Calculated properties

Boltzmann equation in r2SCAN gives Y3CoO6 [Cmc21] (remark: without scattering by spins) a ratio of the lattice thermal conductivity in r2SCAN at 300 K in the best direction to that in the worst of 1.66, a lattice thermal conductivity in r2SCAN at 300 K in the worst direction of 2.93 W/(m K) and a mean lattice thermal conductivity at 300 K by the Boltzmann equation in r2SCAN of 3.70 W/(m K).

Boltzmann equation in r2SCAN predicts that Sc4TeS5 [C2/m] (remark: without scattering by electrons) has a ratio of the lattice thermal conductivity in r2SCAN at 300 K in the best direction to that in the worst of 3.11, a lattice thermal conductivity in r2SCAN at 300 K in the worst direction of 2.19 W/(m K) and a mean lattice thermal conductivity at 300 K by the Boltzmann equation in r2SCAN of 4.26 W/(m K).

Boltzmann equation in r2SCAN gives Sm3MnAlS7 [P63] (remark: without scattering by spins) a ratio of the lattice thermal conductivity in r2SCAN at 300 K in the best direction to that in the worst of 1.49, a lattice thermal conductivity in r2SCAN at 300 K in the worst direction of 1.60 W/(m K) and a mean lattice thermal conductivity at 300 K by the Boltzmann equation in r2SCAN of 1.86 W/(m K).

Boltzmann equation in r2SCAN predicts that Cu3AsSe2S2 [Pmn2_1, orthorhombic] (remark: without scattering by electrons) has a ratio of the lattice thermal conductivity in r2SCAN at 300 K in the best direction to that in the worst of 1.23, a lattice thermal conductivity in r2SCAN at 300 K in the worst direction of 2.31 W/(m K) and a mean lattice thermal conductivity at 300 K by the Boltzmann equation in r2SCAN of 2.65 W/(m K).

Boltzmann equation in r2SCAN gives Cs4IrO4 [C2/m, monoclinic] (remark: without scattering by spins) a ratio of the lattice thermal conductivity in r2SCAN at 300 K in the best direction to that in the worst of 1.88, a lattice thermal conductivity in r2SCAN at 300 K in the worst direction of 0.63 W/(m K) and a mean lattice thermal conductivity at 300 K by the Boltzmann equation in r2SCAN of 0.96 W/(m K).

Boltzmann equation in r2SCAN predicts that Sn2MoO6 [P42/mnm] (remark: without scattering by spins) has a ratio of the lattice thermal conductivity in r2SCAN at 300 K in the best direction to that in the worst of 1.1, a lattice thermal conductivity in r2SCAN at 300 K in the worst direction of 15.15 W/(m K) and a mean lattice thermal conductivity at 300 K by the Boltzmann equation in r2SCAN of 16.13 W/(m K).

Boltzmann equation in r2SCAN gives La3BeCrS7 [P63] (remark: without scattering by spins) a ratio of the lattice thermal conductivity in r2SCAN at 300 K in the best direction to that in the worst of 1.86, a lattice thermal conductivity in r2SCAN at 300 K in the worst direction of 1.93 W/(m K) and a mean lattice thermal conductivity at 300 K by the Boltzmann equation in r2SCAN of 2.49 W/(m K).

Boltzmann equation in r2SCAN predicts that Ag3In2GaSe6 [C2] has a ratio of the lattice thermal conductivity in r2SCAN at 300 K in the best direction to that in the worst of 1.22, a lattice thermal conductivity in r2SCAN at 300 K in the worst direction of 0.57 W/(m K), a mean width of the phonons, as a share of their frequency, in r2SCAN at 300 K of 6.0 % and a mean lattice thermal conductivity at 300 K by the Boltzmann equation in r2SCAN of 0.64 W/(m K).

Boltzmann equation in r2SCAN predicts that BaRuO4 [I4_1/a, tetragonal] (remark: without scattering by spins) has a ratio of the lattice thermal conductivity in r2SCAN at 300 K in the best direction to that in the worst of 1.19, a lattice thermal conductivity in r2SCAN at 300 K in the worst direction of 1.29 W/(m K) and a mean lattice thermal conductivity at 300 K by the Boltzmann equation in r2SCAN of 1.45 W/(m K).

Boltzmann equation in r2SCAN predicts that HgCd5O6 [C2/m] (remark: without scattering by electrons) has a ratio of the lattice thermal conductivity in r2SCAN at 300 K in the best direction to that in the worst of 1.07, a lattice thermal conductivity in r2SCAN at 300 K in the worst direction of 3.93 W/(m K) and a mean lattice thermal conductivity at 300 K by the Boltzmann equation in r2SCAN of 4.04 W/(m K).

Boltzmann equation in r2SCAN gives B-phase VO2 (remark: without scattering by electrons or spins) a ratio of the lattice thermal conductivity in r2SCAN at 300 K in the best direction to that in the worst of 1.35, a lattice thermal conductivity in r2SCAN at 300 K in the worst direction of 7.29 W/(m K) and a mean lattice thermal conductivity at 300 K by the Boltzmann equation in r2SCAN of 8.26 W/(m K). Experimentally, VO2 (P21/c) has a thermal conductivity of 3.5 W/(m K) (polycrystal, 99% dense, 295 K, laser flash).

Boltzmann equation in r2SCAN predicts that Ag2MgMnO4 [P2/m, monoclinic] (remark: without scattering by spins) has a ratio of the lattice thermal conductivity in r2SCAN at 300 K in the best direction to that in the worst of 1.98, a lattice thermal conductivity in r2SCAN at 300 K in the worst direction of 15.64 W/(m K) and a mean lattice thermal conductivity at 300 K by the Boltzmann equation in r2SCAN of 25.00 W/(m K).